compound  space group  system  functional  remark  volume [Å³ per atom]  observed
rhombohedral Bi3Se4  R-3m, #166  under 1 GPa pressure  GFN1-xTB (tight binding)  doubtful: it relaxed to a cell whose proportions differ from the given one's by over 8%  25.4  Bi3Se4 (R-3m) at ambient pressure: volume 29.67 Å³/atom (diffraction)